First-principles data

Bi5LaCa2 (#139) was studied in r2SCAN+rVV10, where its V/N equals 30.8 Å³ per atom.
Np4CaO12 (#12) was studied in r2SCAN+U, where its V/N equals 16.3 Å³ per atom.
K3ScSb2Se6 (C2/m) was studied in r2SCAN+rVV10, where its V/N equals 27.8 Å³ per atom.
BiTh4Te3 (P4/mmm) was studied in r2SCAN+rVV10, where its V/N equals 28.8 Å³ per atom.
MoTi3C4 (#139) was studied in r²SCAN, where its V/N equals 10.1 Å³ per atom.
Within r²SCAN, ZnPa2Si3 (#187) is found to have a V/N of 18.9 Å³ per atom.
Pd3Ce2Si3 (#59) was studied in r²SCAN, where its V/N equals 19.2 Å³ per atom.
Within r²SCAN, TiTa4 (R-3m) is found to have a V/N of 17.9 Å³ per atom.
Ni3SiB (#12) was studied in r²SCAN, where its V/N equals 9.8 Å³ per atom.
Within r2SCAN+U, Co3OF5 (#2) is found to have a V/N of 11.2 Å³ per atom.
Within r²SCAN, UMg2Ag3Se6 (#12) is found to have a V/N of 22.3 Å³ per atom.
Within r2SCAN+rVV10, Sr6Sb2PS (P21/c) is found to have a V/N of 35.1 Å³ per atom.
SnRbGeCl5 (#15) was studied in r2SCAN+rVV10, where its V/N equals 31.5 Å³ per atom.
TaRh4Pt2 (P1) was studied in r²SCAN, where its V/N equals 14.6 Å³ per atom.
SrCaY2 (P4mm) was studied in r²SCAN, where its V/N equals 40.5 Å³ per atom.
Within r2SCAN+rVV10, C4H4Li2O6 (#5) is found to have a V/N of 9.0 Å³ per atom. When it is measured, the volume is 9.17 Å³/atom (120 K, diffraction).
Within r²SCAN, Cu2RuMgY4 (#166) is found to have a V/N of 22.1 Å³ per atom.
Within r²SCAN, Ba3Ag2In3 (C2/m) is found to have a V/N of 33.9 Å³ per atom.
Zn4Pd15Nb (#123) was studied in r²SCAN, where its V/N equals 14.7 Å³ per atom.
AgCaBa (#25) was studied in r²SCAN, where its V/N equals 40.9 Å³ per atom.
Co2AuTe4 (Fd-3m) was studied in r²SCAN, where its V/N equals 23.2 Å³ per atom.
Within r²SCAN, Sr2Ag (C2/m) is found to have a V/N of 39.9 Å³ per atom.
Within r²SCAN, Au2Ca3Ge3 (#63) is found to have a V/N of 22.1 Å³ per atom.
Zn6Ca5Ba (#65) was studied in r²SCAN, where its V/N equals 25.9 Å³ per atom.
Cu4Mg3Ca2 (#12) was studied in r²SCAN, where its V/N equals 19.8 Å³ per atom.
Within r2SCAN+rVV10, RhLa4Se3 (#65) is found to have a V/N of 28.1 Å³ per atom.
Within r²SCAN, EuKP4O12 (#14) is found to have a V/N of 13.6 Å³ per atom. As measured, it has a volume of 13.45 Å³/atom (296 K, diffraction).
Within r²SCAN, Ga2Ni9Nb (#123) is found to have a V/N of 11.4 Å³ per atom.
Hf3Ni12Sn (P4/mmm) was studied in r²SCAN, where its V/N equals 12.6 Å³ per atom.
NiY3Si3 (#12) was studied in r²SCAN, where its V/N equals 19.7 Å³ per atom.
Within r²SCAN, CaMnCoSi2 (I-4m2) is found to have a V/N of 15.8 Å³ per atom.
AmCo4O8 (#12) was studied in r2SCAN+U, where its V/N equals 11.1 Å³ per atom.